Compound  Space group  Case  Functional  Remark  Result  lab value
orthorhombic VTaO4  Cmmm  -0.5% biaxial strain parallel to (100)  LDA  -  net moment 0.33 μB/atom  -
rhombohedral silver chromium disulfide  R3m  -  GGA-PBEsol  -  volume 17.4 Å³/atom  volume 17.93 Å³/atom (4 K, diffraction)
PdAu3  I4/mmm  +1.5% uniaxial strain along [001], other dimensions held  r²SCAN  -  mean distance to the nearest neighbour 2.881 Å; shortest distance from Pd to its first shell of neighbours 2.881 Å; longest distance from Pd to its first shell of neighbours 2.918 Å  -
cubic strontium zinc tungstate  Fm-3m  under 2 GPa pressure  GLLB-SC  doubtful  hole mass (harmonic mean over directions) 0.769 m_e  -
hexagonal TaWSe4  P-6m2  -  r²SCAN+D3(BJ)  -  energy of formation -0.76 eV/atom  -
cubic KCaZrNbO6  F-43m  -  GGA-PBEsol  -  computed smallest direct gap 2.370 eV  -
tetragonal CoCuAl3  I4mm  -  GGA-PBE  -  energy of formation -0.27 eV/atom  -
Bi2InSb3Te9  -  atomically thin sheet  HSE06@PBE  -  computed band gap 0.80 eV  -
Ta6AlSnC4  P-6m2  -  GGA-PBEsol  -  energy of formation -0.56 eV/atom  -
monoclinic AgCu5Sn2  Pm  -  SevenNet-0 (machine-learned potential)  -  bulk modulus 106 GPa  -
trigonal HfZrSnS6  P3m1  -  r²SCAN+D3(BJ)  -  computed smallest direct gap 1.937 eV  -
Ga3PAs2  P3m1  +1.5% biaxial strain in the (0001) plane, other dimensions held  PET-MAD-S 1.6 (machine-learned potential)  without LO-TO splitting  top optical phonon 342 cm-1  -